First-principles data

* NbMo<sub>2</sub>CN<sub>2</sub> (space group P-6m2), substitutional O impurity at the C site, 1 in every 4 substituted: PBEsol density of electronic states g(E) within roughly 0.4 eV on either side of the Fermi level 0.407 states/eV per atom
* ScInN2 (space group Pmm2), neutral Sc vacancy (site 1 of 3), 24-atom cell, from the pure elements: PBEsol E<sub>form</sub> 9.14 eV
* (010) Al<sub>6</sub>As<sub>4</sub>SbP surface (space group Cm), film thickness 6.1 Å: LDA (remark: doubtful: it includes the strain energy of another functional's geometry) surface energy per unit area 0.97 J m⁻²
* (100) Co<sub>2</sub>HfSi<sub>2</sub> surface (space group I4/mmm), film thickness 5.5 Å: SCAN work function Φ 4.65 eV
* (110) HfZrN<sub>2</sub> surface (space group P4/mmm), film thickness 6.8 Å: PBE work function Φ 2.12 eV
* Rb<sub>2</sub>CdI<sub>3</sub>Cl (space group Immm): PBE E<sub>form</sub> -1.36 eV/atom
* (100) Li<sub>2</sub>HfO<sub>3</sub> surface (space group C2/m), film thickness 18.7 Å: HSE06@PBE calculated smallest valence-to-conduction band gap at the same k-point 6.395 eV
* CdZnO<sub>2</sub> (space group Pmm2), neutral missing Cd atom, biaxial ε<sub>∥</sub> = +1%, (100) plane in the ordered lattice's basis, cell size 32 atoms: HSE06+D3(BJ)-ATM calculated largest energy gap near the Fermi level 0.754 eV, calculated E<sub>LUMO</sub> − E<sub>HOMO</sub> 0.207 eV, total spin moment m<sub>s</sub> of the cell 2 μB, highest spin magnetic moment among all atomic sites 0.404 μB
* Al<sub>3</sub>BiAsSb (space group P3m1), substitutional Pb impurity at the Al site (next to 1 As and 3 Sb), 1 in every 12 substituted: PBEsol+D3(BJ) (remark: doubtful) total spin moment m<sub>s</sub> of the cell 0.214 μB, highest spin magnetic moment among all atomic sites 0.021 μB
* MgZn<sub>2</sub>O<sub>3</sub> (space group Imm2): PBE (remark: doubtful: it includes the strain energy of another functional's geometry) E<sub>form</sub> -1.80 eV/atom
* HfWCo (space group Fmmm): MACE-MPA-0 (machine-learned potential) (remark: without LO-TO splitting) highest-frequency Γ mode without LO–TO splitting 207 cm-1
* GdYAl<sub>2</sub>O<sub>6</sub> (space group R32): HSEsol (remark: doubtful: it includes the strain energy of another functional's geometry) YAlO<sub>3</sub>–GdAlO<sub>3</sub> mixing energy (R-3c endmembers as reference) 1.238 meV/atom
* ZrSnSSe<sub>3</sub> (space group Cm), 2D sheet, thickness 1 layer: HSE06@PBE calculated smallest valence-to-conduction band gap at the same k-point 1.968 eV
* wulfenite (PbMoO<sub>4</sub>) (space group I4<sub>1</sub>/a): PBEsol average high-frequency dielectric constant 5.502, n<sub>∞</sub> (orientational average) 2.346, birefringence (n<sub>e</sub> − n<sub>o</sub>) -0.107; vs measured: refractive index 2.38 (at 633 nm, higher of two principal indices), size of the birefringence 0.12 (wulfenite, single crystal, at 589 nm)
* TiPt3SSe7 (space group Pm): PBE (remark: doubtful) density of electronic states g(E) within roughly 0.4 eV on either side of the Fermi level 0.224 states/eV per atom
* AuAgIn (space group F-43m): PBEsol density of electronic states g(E) within roughly 0.2 eV on either side of the Fermi level 0.382 states/eV per atom, average Fermi velocity 11.53 10⁵ m/s, VRH shear modulus G 1.14 GPa, aggregate Young's modulus Y (VRH) 3.39 GPa, c<sub>11</sub> 90.53 GPa, c<sub>12</sub> 88.52 GPa
* YScAl4N6 (space group Cm), neutral N vacancy (site 2 of 4), 36-atom cell, from the pure elements: PBEsol E<sub>form</sub> 4.69 eV
* 4H-PbI<sub>2</sub>, 2D sheet, thickness 1 layer: HSE06@PBE calculated electronic band gap 3.29 eV; vs measured: PbI2 (P63mc): optical gap 2.58 eV (nanostructure, 3 layers, 3 nm, 4 K, exciton photoluminescence peak wavelength)
* TaW<sub>3</sub>Si<sub>8</sub> (space group P4/mmm), neutral missing Si atom (next to 5 Si, 2 Ta and 3 W), periodic cell with 24 atoms: r2SCAN density of electronic states g(E) within roughly 0.4 eV on either side of the Fermi level 0.341 states/eV per atom
* (11-20) CoAgAl surface (space group P3m1), film thickness 5.6 Å: r2SCAN (remark: doubtful: it includes the strain energy of another functional's geometry) surface energy per unit area 1.25 J m⁻²
* tetragonal SrC2 (space group I4/mmm), (110) surface, 11.6 Å film: r2SCAN surface energy per unit area 0.42 J m⁻²
* ThB<sub>12</sub> (space group Fm-3m): r2SCAN+SOC average volume per atom 8.4 Å³/atom
* LuSc<sub>2</sub>N<sub>3</sub> (space group P-3m1): PBE (remark: doubtful: it includes the strain energy of another functional's geometry) E<sub>form</sub> -1.93 eV/atom
* SnO (space group Pmn2<sub>1</sub>), 2D sheet, thickness 1 layer: LDA (remark: doubtful: it includes the strain energy of another functional's geometry) E<sub>form</sub> -1.31 eV/atom
* SnSiGe<sub>2</sub> (space group P3m1): GFN1-xTB (tight binding) SnSi<sub>3</sub>–SnGe<sub>3</sub> mixing energy (P3m1 endmembers as reference) -76.83 meV/atom
* PtTe (space group R-3m), neutral N at an interstitial site, 28-site supercell, μ_Te at the Te-rich limit: PET-OMat-S (machine-learned potential) E<sub>form</sub> 2.82 eV
* CsAlO<sub>2</sub> (space group I4<sub>1</sub>/amd), substitutional Hg impurity at the Al site, -1% (001) epitaxial strain, dopant fraction 1/8: LDA total spin moment m<sub>s</sub> of the cell 1 μB, highest spin magnetic moment among all atomic sites 0.119 μB
* MgCd<sub>2</sub>Zn<sub>3</sub>O<sub>6</sub> (space group P3m1), neutral missing Cd atom (site 2 of 2), 36-atom cell, μ<sub>i</sub> = μ<sub>i</sub>(pure element): PW91 (remark: doubtful: it includes the strain energy of another functional's geometry) E<sub>form</sub> 4.60 eV
* LiCuPO<sub>4</sub> (space group P-1), substitutional N impurity at the O site (site 3 of 8), 1 in every 16 substituted: PBEsol+U total spin moment m<sub>s</sub> of the cell 5 μB, highest spin magnetic moment among all atomic sites 0.959 μB
* AsP (space group R3m): LDA (VWN) (remark: doubtful: it includes the strain energy of another functional's geometry) mixing energy relative to As and P in the R-3m structure 50.32 meV/atom
* (001) Hf<sub>3</sub>Co<sub>2</sub>Ge<sub>3</sub> surface (space group Cmcm), film thickness 6.6 Å: PBEsol work function Φ 4.55 eV
* C15 MgCu<sub>2</sub>: LDA density of electronic states g(E) within roughly 0.4 eV on either side of the Fermi level 0.403 states/eV per atom